Simulation summary

## rutile-type nickel(II) fluoride, +1.6% biaxial strain parallel to (001), zero out-of-plane strain
PBEsol results
remark: without LO-TO splitting
highest optical phonon frequency at Γ: 462 cm^-1

## Pb2SnTiO6 [R3m], under uniaxial strain of -0.8% in the [0001] direction
PBE results
conduction-band effective mass: 0.92 mₑ

## SrPbNb2O6 [P4/mmm], +1% isotropic strain within the (001) plane
PBE results
cell length a: 4.109 Å
unit-cell parameter c: 8.114 Å
density: 6.989 g/cm^3
avg. NN distance rNN: 2.205 Å
shortest Pb–neighbor distance in the first coordination shell: 2.906 Å
distance from Pb to its farthest first-shell neighbor: 2.923 Å

## CdZnS2 [P3m1], -1% uniaxial strain along [0001]
Stillinger-Weber (force field) results
V/N: 22.1 A^3/atom

## Bi2Pd [I4/mmm], under uniaxial strain of -2.4% in the [110] direction
PBE+D3(BJ) results
V/N: 23.9 A^3/atom
experimental value: unstrained Bi2Pd (I4/mmm): volume 24.46 Å³/atom (diffraction)

## LuAlO3 (LuAP) [Cm]
PBE0@PBE results
calculated minimum direct energy gap: 6.422 eV

## Y3GeF5 [P-62m]
PBEsol results
V/N: 17.2 A^3/atom

## In6N2As3Sb [P3m1]
PET-MAD-S 1.6 (machine-learned potential) results
lowest Γ-point phonon frequency excluding acoustic modes (imaginary reported as negative): 26.58 cm^-1